1. wurtzite ZnS: DFT-PBE V/N 20.1 Å3/atom [experimental value: volume = 19.81 Å³/atom (diffraction)]
2. Ag1 Ni2 Sn1 (space group Fm-3m): DFT-PBEsol E_f -0.10 eV atom⁻¹
3. α-LiAlO2, P = 3 GPa: GW (G0W0 from PBE) theoretical direct band gap 9.576 eV
4. chalcopyrite Ga0.5In0.5As: DFT-r2SCAN theoretical band gap 0.46 eV [experimental value: Ga0.5In0.5As (alloy, F-43m): band gap = 0.81 eV]
5. Al1 B1 P2 (space group P-4m2), -2.25% (110) biaxial strain: PET-OMat-S (machine-learned potential) (remark: without LO-TO splitting) ω_max(Γ) 679 cm-1
6. hcp Mg (space group P63/mmc), +3% biaxial strain in the (0001) plane: DFT-PBE V/N 23.8 Å3/atom [experimental value: unstrained Mg (P63/mmc): volume = 23.24 Å³/atom (diffraction)]
7. CuBr (space group Fm-3m): GFN1-xTB (tight binding) V/N 19.9 Å3/atom [experimental value: CuBr (F-43m): volume = 23.03 Å³/atom (diffraction)]
8. L12 TiRh3, cell parameters taken from HfRh3: DFT-PBEsol theoretical band gap 0.00 eV [experimental value: unstrained TiRh3 (Pm-3m): band gap = 0 eV (a metal, no gap)]
9. Pb1 Sc3 Se4 (space group Pm-3m): DFT-PBEsol bulk elastic modulus 77 GPa
10. Al2AsSb (space group P-4m2), +2% biaxial strain in the (001) plane: DFT-PBEsol (remark: without LO-TO splitting) ω_max(Γ) 344 cm-1
11. Ta3Sb (space group Pm-3n): DFT (LDA) density of states within about 0.4 eV of the Fermi energy 0.505 states/eV per atom
12. F3 Mg3 N1 (space group Pm-3m), under biaxial strain of +2.4% in the (111) plane, other dimensions fixed: HSE06@PBE theoretical band gap 4.82 eV
13. Be1 Se2 Zn1 (space group R3m), +1.5% (0001) biaxial strain: DFT-PBEsol lowest optical phonon frequency at Γ (imaginary shown as negative) 73.60 cm-1, average lattice thermal conductivity at 300 K 20.76 W m-1 K-1, κ_L (⊥ c, 300 K) 22.27 W m-1 K-1, mean κ_lat of the monoisotopic crystal at T = 300 K 22.69 W m-1 K-1
14. Au2 S1 (space group Pn-3m), -1% (001) biaxial strain: PBEsol+D3 elastic strain energy 0.122 meV per atom, mean biaxial stress (tension positive) -0.076 GPa
15. K1 Sb1 Zn1 (space group P-6m2), +3% (0001) biaxial strain: DFT-PBEsol strain component in the direction normal to (0001) -0.854 %
16. Al2 Ta1 W1 (space group P4/mmm): DFT-PBEsol lowest optical phonon frequency at Γ (imaginary shown as negative) 75.01 cm-1